| Formula | Symmetry | Case | Functional | Remark | Result | measured |
|---|---|---|---|---|---|---|
| Sr6Bi3O | Cmc2_1 | - | r2SCAN+rVV10 | - | B_0 27 GPa | - |
| Dy2NiMnO6 | P2_1/c | - | r2SCAN+U | - | average volume per atom 10.8 Å³/atom | - |
| Cr2UO6 | P-31m | temperature: 300, grain: 20 | r²SCAN | without scattering by spins | highest principal lattice thermal conductivity (LTC) at 300 K from an r2SCAN phonon BTE calculation 24.62 W m⁻¹ K⁻¹; average lattice thermal conductivity κ_L at 300 K without isotope scattering (Boltzmann transport equation, r2SCAN) 23.57 W m⁻¹ K⁻¹; r2SCAN phonon thermal conductivity in the a direction at 300 K from Boltzmann transport theory 22.93 W m⁻¹ K⁻¹; lattice thermal conductivity along the b axis at 300 K (BTE, r2SCAN) 22.93 W m⁻¹ K⁻¹; c-axis phonon thermal conductivity κ_ph at T = 300 K (Boltzmann transport equation, r²SCAN meta-GGA) 24.62 W m⁻¹ K⁻¹ | - |
| Cs2Hf3Se6 | C2/m | - | G0W0 from r2SCAN | - | band narrowing at E_F from r2SCAN to G0W0 0.00 %; occupied bandwidth from G₀W₀ on top of r²SCAN 0.64 eV; G_0W_0(r²SCAN) QP spectral weight Z at the Fermi energy 0.646 | - |
| hexagonal gallium monosulfide | - | temperature: 300 | HSE06+D3 | - | largest principal value of the lattice thermal conductivity tensor at 300 K (HSE06, phonon BTE) 41.59 W m⁻¹ K⁻¹; isotropic average of κ_l at 300 K in the absence of isotopic disorder (HSE06 Boltzmann transport calculation) 31.19 W m⁻¹ K⁻¹; relative weight of the four-phonon channel in the scattering of phonons that carry heat, from HSE06-based Boltzmann transport at 300 K 11.0 %; mean free path above which phonons carry half of the heat at 300 K (Boltzmann transport, HSE06) 161.9 nm; a-axis lattice thermal conductivity at 300 K (BTE, HSE06) 41.59 W m⁻¹ K⁻¹; b-axis lattice thermal conductivity at 300 K (HSE06, phonon BTE) 41.59 W m⁻¹ K⁻¹ | thermal conductivity = 10 W/(m K) (single crystal, in the basal plane, 295 K, steady-state heat flow) |
| Ag6ZnIn2 | P4_2/mnm | - | r²SCAN | - | magnetic moment 0.00 μ_B/atom | - |
| Sr2MgReO6 | C2/m | - | r²SCAN | - | spectral width of the transparent region above the lowest plasmon frequency 2.05 eV; photon-energy span of the hyperbolic band 0.00 eV; chroma C* 9; perceptual lightness L* 44; a* value 0.00; b* color value (+ yellow, − blue) -9 | - |
| Li2Cu2MgSi4O12 | P-1 | - | HSE06 | - | highest zone-centre vibrational wavenumber from HSE06, excluding the LO shift 1083 cm^-1; band strength A of the most intense infrared absorption with the HSE06 hybrid functional 2151 km/mol per formula unit; volume-normalized sum of all IR mode intensities calculated with HSE06 65.67 km/mol per Å³; HSE06 IR intensity ratio I_max/ΣI 15 % | - |
| Ni3Te2 | P2_1/m | - | r2SCAN+rVV10, from the optical spectrum | - | Drude plasma frequency 3.19 eV | - |
| chalcopyrite BeSnP2 | - | - | r²SCAN | - | λ (r2SCAN, 0.05 holes/atom) 0.274; Allen–Dynes log-average phonon frequency (0.05 holes/atom, r2SCAN) 31.7 meV; superconducting critical temperature T_c at a hole doping of 0.05 per atom (anisotropic theory, r2SCAN) 0.0 K; r2SCAN-calculated critical temperature for superconductivity at a hole doping level of 0.05 per atom 0.0 K | - |
| kermesite (antimony oxysulfide) | - | (30-2)-oriented surface | r2SCAN+rVV10 | - | surface formation energy 0.30 J/m² | - |
| Ti4V3 | P2_1/m | - | r²SCAN | - | net transport spin polarization along the majority-spin direction 0.00 %; lowest Drude plasma frequency in any crystal direction 2.10 eV; maximum plasma frequency over all directions 2.56 eV; ρλ product 20.1 10⁻¹⁶ Ω m²; ρλ along the best axis 17.9 10⁻¹⁶ Ω m²; product of bulk resistivity and mean free path along the least favourable axis 22.5 10⁻¹⁶ Ω m² | - |
| trirutile Cr2WO6 | - | - | r2SCAN+U | - | average volume per atom 10.4 Å³/atom | volume = 10.28 Å³/atom (diffraction) |
| hexagonal delafossite copper scandium oxide | - | (10-10)-oriented surface | r²SCAN | - | surface formation energy 0.91 J/m² | - |
| Fe4Co8GaSi3 | R-3m | - | r²SCAN | - | calculated density 7.96 g cm⁻³; energy above the convex hull of competing phases -3 meV atom⁻¹; cohesive energy E_c 4.97 eV per atom; Fermi-level density of states 0.15 per eV per atom | - |
| ScZr6N8 | Fm-3m | - | r²SCAN | - | B_0 239 GPa | - |
| ThIr2Si2 | P4/nmm | (104)-oriented surface | r²SCAN | - | surface formation energy 1.89 J/m² | - |
| tetraindium triselenide | Pnnm | - | HSE06 | - | calculated minimum direct energy gap 0.62 eV | band gap = 0.65 eV |
| LiMgGaF6 | P42nm | (100) surface | r²SCAN | - | surface formation energy 0.81 J/m² | - |
| Ca3MgO4 | Cmmm | - | r2SCAN0, of the electrons alone, at long wavelengths | - | birefringence δ 0.003; RI 1.787 | - |
| Hg3CdTe4 | P-43m | temperature: 300, mass of: Cd, mass: 200.6 | Boltzmann equation in r2SCAN+rVV10, with Cd's mass set to 200.6 | without scattering by electrons | directionally averaged κ_L at 300 K from the r2SCAN phonon BTE with one element's mass altered 0.67 W m⁻¹ K⁻¹; largest eigenvalue of κ_lat (r2SCAN, phonon BTE, T = 300 K, one element's mass altered) 0.67 W m⁻¹ K⁻¹; κ_lat along the lowest-conductivity axis (T = 300 K, BTE, r²SCAN, mass of one atomic species changed) 0.67 W m⁻¹ K⁻¹; κ_L,max/κ_L,min at 300 K (r²SCAN, BTE, mass of one element modified) 1.00; mean phonon thermal conductivity of the isotopically pure crystal at 300 K from the Boltzmann transport equation in r2SCAN, with the mass of one element altered 0.67 W m⁻¹ K⁻¹; r2SCAN phonon thermal conductivity in the a direction at 300 K from Boltzmann transport theory with one element's mass artificially altered 0.67 W m⁻¹ K⁻¹ | - |
| Cu2MgSiTeSe3 | Cm | - | time-dependent r2SCAN | - | energy of the dominant peak in the electron energy-loss spectrum from time-dependent DFT 16.8 eV | - |
| B1 vanadium(IV) carbide | - | - | r²SCAN | - | average volume per atom 8.9 Å³/atom | volume = 9.14 Å³/atom (diffraction) |
| AgNb2Te4 | C2/m | - | r2SCAN+rVV10 | - | B_0 62 GPa | - |
| Fe5Ni2 | I4/mmm | (001)-oriented surface | r²SCAN | - | vacuum work function 4.20 eV | - |
| Y2TeSe2 | Pnma | - | rev-vdW-DF2 | - | heat of formation -1.79 eV per atom | - |
| GePN3 | P21 | - | r²SCAN | - | average volume per atom 11.9 Å³/atom | - |
| 4H-zinc monosulfide | P6_3mc | gap: G0W0, wavelength: 589, thickness: 500 | r2SCAN with independent particles and G0W0's gap, at 589 nm | - | refractive index n at 589 nm (below the direct band gap) 2.32; birefringence Δn at 589 nm for a photon energy below the direct gap 0.009 | - |
| Sr2In2O5 | Pbcm | - | HSE06 | - | magnetic moment 0.00 μ_B/atom | - |
| KNaLaTaO5 | P4/nmm | (101)-oriented surface | r²SCAN | - | surface formation energy 0.64 J/m² | - |
| MnFe2Co3 | P4/mmm | - | r²SCAN | - | maximum local magnetic moment 3.34 μ_B; μ_0M 2.36 T; absolute value of the spin polarization at E_F 78 %; energy by which FM order is favored over the best competing order 183 meV per magnetic atom | - |
| Cu2ZnB2O6 | P21/c | - | Boltzmann equation in the hybrid HSE06 | - | relative coherence contribution to the lattice thermal conductivity at 300 K (BTE, HSE06) 27.44 %; mean relative phonon linewidth at 300 K (HSE06) 3.3 % | - |